Simulation summary

compound & symmetry & system & functional & remark & result & experimental value \\
\hline
B2 Ca1 Ge1 O6 & R$\bar{3}$ & - & HSE & doubtful: it includes the strain energy of another functional's geometry & formation energy -2.52 eV per atom & - \\
Ni2SnSb & P-6m2 & - & r²SCAN & - & phonon-limited resistivity at 300 K 7.8 μΩ cm & - \\
C1 La2 N2 O2 & P$\bar{3}$m1 & - & GGA-PBEsol & - & elastic constant C33 174.5 GPa; elastic constant C44 8.86 GPa; Poisson's ratio (Hill average) 0.398 & - \\
As1 Ga1 In4 P4 & I$\bar{4}$m2 & - & PET-OMat-S (machine-learned potential) & - & bulk modulus 58 GPa & - \\
Al1 Ga1 Ru2 & Fm$\bar{3}$m & on the lattice of Co2GaAl & r²SCAN & - & phonon-limited resistivity at 300 K 5.2 μΩ cm & - \\
triiron silicide & Fm$\bar{3}$m & -0.8% uniaxial strain along [001] & PET-OMat-S (machine-learned potential) & - & energy relative to the unstrained cell 0.374 meV/atom; uniaxial stress, positive in tension -1.322 GPa & - \\
C4 Nb2 Si1 Ta1 & P3m1 & - & GGA-PBEsol & - & bulk modulus 208 GPa & - \\
HfSe3 & P21/m & +0.75% uniaxial strain along [010] & rVV10 & - & energy relative to the unstrained cell 0.465 meV/atom; uniaxial stress, positive in tension 0.841 GPa & - \\
chalcopyrite silver indium telluride & - & - & GGA-PBEsol & - & volume 33.0 Å³ per atom & volume 33.02 Å³/atom (diffraction) \\
B5PAs3Sb & R3m & - & r²SCAN & - & hole mass (harmonic mean over directions) 0.276 m_e & - \\
Cd1 Mg1 Se6 Zn4 & Pmm2 & - & DD-RSH-CAM & - & theoretical band gap 2.82 eV & - \\
chalcopyrite zinc silicon nitride & - & -1.2% biaxial strain in the (001) plane & DD-RSH-CAM & - & theoretical smallest direct gap 5.665 eV & - \\
Be1 Ca1 S4 Zn2 & P3m1 & - & PET-OMat-S (machine-learned potential) & - & elastic constant C11 87.06 GPa; elastic constant C12 42.02 GPa; elastic constant C13 36.29 GPa; elastic constant C33 137.2 GPa; elastic constant C44 -36.26 GPa & - \\
Ac1 Hg1 I1 O6 & P312 & +2% biaxial strain in the (10-10) plane & HSE & - & theoretical band gap 3.01 eV & - \\
Lu2 Rh2 Sb1 & Immm & - & r²SCAN & - & phonon-limited resistivity at 300 K 28.7 μΩ cm & - \\
Se4 Sn5 Te1 & Immm & - & PET-OMat-S (machine-learned potential) & - & volume 28.8 Å³ per atom & - \\
Bi2 In2 Sn1 & C2/m & +1% biaxial strain in the (100) plane & MS-B86bl & - & volume 29.2 Å³ per atom & - \\
Al1 C1 N1 Si1 & P3m1 & +3% biaxial strain in the (11-20) plane & PBEsol+D3(BJ) & - & theoretical smallest direct gap 3.597 eV & - \\
Hf3 N1 O1 & R3m & on the lattice of Hf3CN & DFT-LDA & - & density of states within about 0.2 eV of the Fermi level 0.378 states/eV per atom & - \\
N1 Sc6 Sn2 & P$\bar{3}$m1 & - & GGA-PBEsol & - & formation energy -0.93 eV per atom & - \\
Ba1 H1 Li1 O1 & P4/nmm & - & DFT-LDA & doubtful: it includes the strain energy of another functional's geometry & formation energy -1.73 eV per atom & - \\
alpha-selenium dioxide & - & +1.5% shear strain between [110] and [001] & SevenNet-0+D3(BJ) (machine-learned potential) & - & lowest optical phonon at the zone centre (negative if imaginary) 30.40 cm⁻¹ & - \\
hafnium germanate & Pmn2$_1$ & on the lattice of HfZrO4 & GGA-PBEsol & without LO-TO splitting & highest zone-center phonon 827 cm⁻¹ & - \\
anti-ThCr2Si2-type Gd$_2$BiO$_2$ & - & +1% uniaxial strain along [001] & r²SCAN & without LO-TO splitting & highest zone-center phonon 509 cm⁻¹ & - \\